Simulation summary

Ta2O5 [Pmmn], +3% uniaxial strain along [010]
functional: GW (G₀W₀@r²SCAN)
calculated band gap: 3.7 eV
experiment: unstrained Ta2O5 (Amm2): band gap = 4.0 eV (powder, diffuse reflectance)

Ru3Si2Zr [P6/mmm]
functional: BEEF-vdW
calculated band gap: 0.0 eV

Cu2PS4 [I-42m], biaxially strained by +2.4% in the (001) plane, cell otherwise fixed
functional: HSE
remark: doubtful: it relaxed to a cell whose proportions differ from the given one's by over 8%
calculated band gap: 0.0 eV

Na2RaSe4Sn [I-42m]
functional: RS-DDH
calculated band gap: 3.2 eV

CdHgS3Te2Zn3 [Cm]
functional: AM05+U
calculated band gap: 0.4 eV

S4SnV [P2/m]
functional: HISS
calculated band gap: 0.0 eV

TiPdCuGa [F-43m]
functional: HSE
calculated band gap: 0.0 eV

AgBa2O6P [I4/m]
functional: HISS
calculated band gap: 1.9 eV

F6HgLi2Mg [R3], +1% axial strain in the [0001] direction
functional: GGA-PBEsol
calculated band gap: 2.9 eV

Cs4AuAgAs2 [C2/m]
functional: r²SCAN+D3(BJ)-ATM
calculated band gap: 1.1 eV

K2O6RuTi [Fm-3m]
functional: PBEsol+DMFT
calculated band gap: 0.0 eV

MgPtPdSi [F-43m]
functional: r²SCAN+SOC
calculated band gap: 0.0 eV

C8CsKN6 [Cm]
functional: mTASK
calculated band gap: 5.1 eV

CuV3 [Cmmm]
functional: LDA (VWN)
calculated band gap: 0.0 eV

BaCa3Te4 [Pm-3m]
functional: r²SCANh
calculated band gap: 2.5 eV

Ra2Rb2S3 [C2/m]
functional: r²SCAN
calculated band gap: 2.0 eV